Simulation summary

1. RuSi<sub>2</sub> (Fm-3m): AM05 (remark: without LO-TO splitting) maximum zone-center phonon frequency (no LO-TO splitting) 273 cm⁻¹
2. Ca<sub>3</sub>AsSb (Pmm2), +1% (001) biaxial strain: PBE (remark: without LO-TO splitting) maximum zone-center phonon frequency (no LO-TO splitting) 233 cm⁻¹
3. moncheite (PtTe<sub>2</sub>): LDA (remark: without LO-TO splitting) maximum zone-center phonon frequency (no LO-TO splitting) 172 cm⁻¹
4. GeHf2N4 (P21/m): PBEsol (remark: without LO-TO splitting) maximum zone-center phonon frequency (no LO-TO splitting) 870 cm⁻¹
5. Zr<sub>3</sub>Si<sub>3</sub>N<sub>8</sub> (P-6): MACE-MPA-0 (machine-learned potential) (remark: without LO-TO splitting) maximum zone-center phonon frequency (no LO-TO splitting) 766 cm⁻¹
6. PtO2, sheet, +1.6% biaxial strain in its plane: PBEsol (remark: without LO-TO splitting) maximum zone-center phonon frequency (no LO-TO splitting) 562 cm⁻¹
7. Hf<sub>2</sub>Cr<sub>3</sub>CN<sub>4</sub> (R-3m): SevenNet-l3i5 (machine-learned potential) (remark: without LO-TO splitting) maximum zone-center phonon frequency (no LO-TO splitting) 715 cm⁻¹
8. Cu<sub>6</sub>SnSb (Pmm2): PET-OMAD-S (machine-learned potential) (remark: without LO-TO splitting) maximum zone-center phonon frequency (no LO-TO splitting) 212 cm⁻¹
9. CsCl-type PdIn: WC (remark: without LO-TO splitting) maximum zone-center phonon frequency (no LO-TO splitting) 147 cm⁻¹
10. LiNbO<sub>3</sub> (P4mm), under +3.38% shear between [001] and [110]: PBEsol (remark: without LO-TO splitting) maximum zone-center phonon frequency (no LO-TO splitting) 749 cm⁻¹; vs experimental value: unstrained LiNbO3 (R-3): highest zone-centre phonon = 738 cm⁻¹ (powder, Raman scattering)
11. TaNb2WP4 (R3m): PET-OMAD-S (machine-learned potential) (remark: without LO-TO splitting) maximum zone-center phonon frequency (no LO-TO splitting) 420 cm⁻¹
12. wurtzite SiGe, +3.6% (0001) biaxial strain: LDA (remark: without LO-TO splitting) maximum zone-center phonon frequency (no LO-TO splitting) 394 cm⁻¹; vs experimental value: Si0.5Ge0.5 (diamond-type random alloy, Fd-3m): highest zone-centre phonon = 490 cm⁻¹ (film, 300 K, Raman scattering)
13. MgSiAs<sub>2</sub> (R-3m), +3% (0001) biaxial strain, out-of-plane dimension fixed: MACE-MPA-0 (machine-learned potential) (remark: without LO-TO splitting) maximum zone-center phonon frequency (no LO-TO splitting) 263 cm⁻¹
14. CoAl<sub>3</sub> (P4/mmm), +0.8% (001) biaxial strain: MEAM (force field) (remark: without LO-TO splitting) maximum zone-center phonon frequency (no LO-TO splitting) 339 cm⁻¹
15. Mg<sub>3</sub>Cd (Pm-3m), under uniaxial strain of +2.4% in the [001] direction: CHGNet 0.3.0 (machine-learned potential) (remark: without LO-TO splitting) maximum zone-center phonon frequency (no LO-TO splitting) 191 cm⁻¹
16. hcp Nb (P6<sub>3</sub>/mmc): ADP (force field) (remark: doubtful: it relaxed to a cell whose proportions differ from the given one's by over 8%; without LO-TO splitting) maximum zone-center phonon frequency (no LO-TO splitting) 235 cm⁻¹
17. HfTiSe<sub>4</sub> (P-4m2): PBE (remark: without LO-TO splitting) maximum zone-center phonon frequency (no LO-TO splitting) 227 cm⁻¹
18. MgSc<sub>2</sub>C<sub>2</sub> (P-6m2), +0.5% (0001) biaxial strain: PBE (remark: without LO-TO splitting) maximum zone-center phonon frequency (no LO-TO splitting) 575 cm⁻¹
19. Rh3Si2 (P-3m1), -2% biaxial strain in the (0001) plane: MACE-MPA-0 (machine-learned potential) (remark: without LO-TO splitting) maximum zone-center phonon frequency (no LO-TO splitting) 368 cm⁻¹
20. V<sub>5</sub>MoN<sub>6</sub> (P-6m2): PET-OMat-S (machine-learned potential) (remark: without LO-TO splitting) maximum zone-center phonon frequency (no LO-TO splitting) 663 cm⁻¹
21. zinc-blende ZnS, +1% (001) biaxial strain, out-of-plane dimension fixed: CHGNet 0.3.0 (machine-learned potential) (remark: without LO-TO splitting) maximum zone-center phonon frequency (no LO-TO splitting) 241 cm⁻¹; vs experimental value: unstrained ZnS (F-43m): highest zone-centre phonon = 278 cm⁻¹ (at 16 K, by Raman scattering)
22. W<sub>2</sub>MnFe (P4/mmm): PET-OMat-S (machine-learned potential) (remark: without LO-TO splitting) maximum zone-center phonon frequency (no LO-TO splitting) 174 cm⁻¹
23. Ni<sub>8</sub>GeSi<sub>7</sub> (R3): SevenNet-l3i5 (machine-learned potential) (remark: without LO-TO splitting) maximum zone-center phonon frequency (no LO-TO splitting) 364 cm⁻¹
24. TiVC<sub>2</sub> (P4/mmm): PET-OMat-S (machine-learned potential) (remark: without LO-TO splitting) maximum zone-center phonon frequency (no LO-TO splitting) 672 cm⁻¹
25. B$_2$Ir$_2$Zn (I4/mmm), (001) biaxial strain, ε = -2.4%: PET-OMAD-S+D3(BJ) (machine-learned potential) (remark: without LO-TO splitting) maximum zone-center phonon frequency (no LO-TO splitting) 735 cm⁻¹
26. corderoite (Hg3S2Cl2) (I213): r2SCAN (remark: without LO-TO splitting) maximum zone-center phonon frequency (no LO-TO splitting) 311 cm⁻¹
27. zinc-blende CdTe (F-43m), +1.6% uniaxial strain along [001]: Stillinger-Weber (force field) (remark: without LO-TO splitting) maximum zone-center phonon frequency (no LO-TO splitting) 169 cm⁻¹; vs experimental value: unstrained CdTe (F-43m): highest zone-centre phonon = 141 cm⁻¹ (Raman scattering)
28. BiFe2O6Ti (R3): MACE-MPA-0 (machine-learned potential) (remark: without LO-TO splitting) maximum zone-center phonon frequency (no LO-TO splitting) 609 cm⁻¹
29. VCoNiSi<sub>3</sub> (R3m): PET-OMat-S (machine-learned potential) (remark: without LO-TO splitting) maximum zone-center phonon frequency (no LO-TO splitting) 367 cm⁻¹
30. Ba2ZnWO6 (Fm-3m), -1.2% uniaxial strain along [110]: PBEsol (remark: without LO-TO splitting) maximum zone-center phonon frequency (no LO-TO splitting) 815 cm⁻¹; vs experimental value: unstrained Ba2ZnWO6 (Fm-3m): highest zone-centre phonon = 822 cm⁻¹ (powder, Raman)
31. Pd<sub>2</sub>AgBi (Fm-3m): PBEsol (remark: without LO-TO splitting) maximum zone-center phonon frequency (no LO-TO splitting) 145 cm⁻¹
32. Ge<sub>5</sub>Si (P3m1), +2% (0001) biaxial strain, out-of-plane dimension fixed: PBEsol (remark: without LO-TO splitting) maximum zone-center phonon frequency (no LO-TO splitting) 377 cm⁻¹